DFT results

With PBEsol+D3, we obtain for oxygen-site arsenic in rutile SnO<sub>2</sub> (1 in 16) a largest spin moment on one atom of 0.288 μB. With HSE06+D3(BJ), we obtain for niobium-site antimony (site 2 of 2) in trigonal SnNb<sub>2</sub>MoS<sub>8</sub> in P3m1, trigonal (1 in 6) a largest spin moment on one atom of 0.648 μB. With LDA+U, we obtain for a (10-10)-oriented surface of trigonal LiCrSe<sub>2</sub> in P-3m1, trigonal (9.5 Å film) a largest spin moment on one atom of 3.368 μB. Calculations on a (110)-oriented surface of tetragonal Sc<sub>5</sub>Co<sub>4</sub>Sn in P4/mmm, tetragonal (4.3 Å film) with PBEsol (remark: doubtful) yield a largest spin moment on one atom of 0.843 μB. Calculations on orthorhombic Ti<sub>5</sub>Tl<sub>3</sub> in Cmmm, orthorhombic with mTASK yield a largest spin moment on one atom of 1.486 μB. As measured, NiTiO3 (R-3) has an ordered moment of 2.2 μB (trigonal, for Ni, 4.2 K). Calculations on ilmenite-type NiTiO<sub>3</sub> with r2SCAN (remark: not the ground state) yield a largest spin moment on one atom of 1.627 μB. Calculations on a (11-20)-oriented surface of trigonal IrCo<sub>3</sub>Ni<sub>2</sub> in P3m1, trigonal (7.7 Å film) with HISS (remark: doubtful: the run may have ended in a false, metastable or unconverged electronic or spin state) yield a largest spin moment on one atom of 2.252 μB. Calculations on a neutral tungsten vacancy (site 3 of 4) in trigonal W<sub>2</sub>Se<sub>3</sub>Te in P3m1, trigonal (36-atom cell) with LDA yield a largest spin moment on one atom of 0.000 μB. With r2SCAN, we obtain for hafnium-site tungsten in o-HfO<sub>2</sub> in Pca2<sub>1</sub>, orthorhombic (1 in 8) (remark: doubtful) a largest spin moment on one atom of 1.102 μB. Calculations on Mo substituting for Li in Li2O in Fm-3m (1 in 32) with HSE06 (remark: doubtful: two programs disagree under PBEsol) yield a largest spin moment on one atom of 3.464 μB. With r2SCAN, we obtain for VSiO3 in C2/c (remark: not the ground state) a largest spin moment on one atom of 2.434 μB. With SCAN+rVV10, we obtain for monoclinic CuZrF<sub>6</sub> in C2/m, monoclinic a largest spin moment on one atom of 0.838 μB. Calculations on monoclinic CaV<sub>2</sub>O<sub>5</sub> in P2<sub>1</sub>/m, monoclinic with BLYP yield a largest spin moment on one atom of 0.906 μB. Experiment gives NiMoO4 (C2/m) an ordered moment of 1.62 μB (for Ni, 1.5 K, neutron powder diffraction). With r2SCAN, we obtain for wolframite-type NiMoO<sub>4</sub> in P2/c, monoclinic (remark: not the ground state) a largest spin moment on one atom of 1.649 μB. With HISS, we obtain for a (10-10) film of KCoCl3 (about 12 Å thick (on the ordered crystal's own axes), with Rb for the outermost K) a largest spin moment on one atom of 2.701 μB. With r2SCAN, we obtain for arsenic-site aluminum in monoclinic Mn<sub>3</sub>As in P2<sub>1</sub>/m, monoclinic (1 in 8) (remark: doubtful) a largest spin moment on one atom of 4.049 μB. With HISS, we obtain for a film, in (010) orientation, of TiSiO<sub>4</sub> (about 9 Å thick (on the ordered crystal's own axes), with Se for the outermost O) (remark: doubtful: the run may have ended in a false, metastable or unconverged electronic or spin state) a largest spin moment on one atom of 0.725 μB. With PBEsol+SOC, we obtain for a neutral gallium vacancy (site 1 of 4) in monoclinic Ga<sub>4</sub>Al<sub>2</sub>N<sub>5</sub>P in Cm, monoclinic (36-atom cell) a largest spin moment on one atom of 0.267 μB and a largest orbital moment on one atom, in size of 0.000 μB. With PBEsol, we obtain for monoclinic Ba<sub>2</sub>UCu<sub>2</sub>Se<sub>5</sub> in C2/m, monoclinic a largest spin moment on one atom of 1.893 μB. Calculations on a (110)-oriented surface of orthorhombic Rb<sub>2</sub>Ni<sub>3</sub>S<sub>4</sub> in Fmmm, orthorhombic (7.5 Å film) with PBEsol yield a largest spin moment on one atom of 0.462 μB. Calculations on a (0001)-oriented surface of trigonal EuCd<sub>2</sub>Sb<sub>2</sub> in P-3m1, trigonal (7.4 Å film) with r2SCAN yield a largest spin moment on one atom of 6.587 μB. With PBEsol, we obtain for a film, in (110) orientation, of RhCu<sub>4</sub>Al<sub>5</sub> (about 9 Å thick ({310} on the underlying cubic axes), with Co for the outermost Cu) (remark: doubtful) a largest spin moment on one atom of 0.139 μB. With HSE06, we obtain for cubic CrNi<sub>3</sub>S<sub>4</sub> in P-43m, cubic (remark: doubtful) a largest spin moment on one atom of 1.571 μB. Calculations on a film, in (110) orientation, of FePd<sub>2</sub>Zn (about 8 Å thick, with In for the outermost Zn) with PBEsol yield a largest spin moment on one atom of 3.125 μB. Calculations on a (001)-oriented surface of tetragonal Ba<sub>2</sub>VO<sub>4</sub> in I4/mmm, tetragonal (6.6 Å film) with r2SCAN yield a largest spin moment on one atom of 0.978 μB. Calculations on a (100)-oriented surface of perovskite NaCoF<sub>3</sub> (5.6 Å film) with r²SCAN+rVV10 (remark: not the ground state) yield a largest spin moment on one atom of 2.621 μB. Calculations on C substituting for N (site 2 of 4) in Y6ScGaN8 in R-3m (1 in 24) with r2SCAN (remark: doubtful) yield a largest spin moment on one atom of 0.580 μB. Calculations on cobalt-site iron in hexagonal FrCoF<sub>3</sub> in P6<sub>3</sub>/mmc, hexagonal (1 in 6) with r2SCAN (remark: doubtful: the run may have ended in a false, metastable or unconverged electronic or spin state) yield a largest spin moment on one atom of 3.892 μB. With r2SCAN, we obtain for P_S (site 2 of 3) in K3HWOS4 in Pmn2_1 (1 in every 16 substituted) (remark: doubtful: two programs disagree under PBEsol) a largest spin moment on one atom of 0.115 μB. With PBEsol, we obtain for a neutral Cl vacancy (2-fold site) in KAgCl3 in C2/c (30-atom cell) a largest spin moment on one atom of 0.219 μB. With HSE06, we obtain for the (100) surface of Ni5O8 in C2/m (4.5 Å film) (remark: not the ground state) a largest spin moment on one atom of 1.595 μB. Calculations on orthorhombic Ag<sub>4</sub>BC<sub>23</sub>F<sub>20</sub> in Imm2, orthorhombic with rVV10 yield a largest spin moment on one atom of 0.116 μB.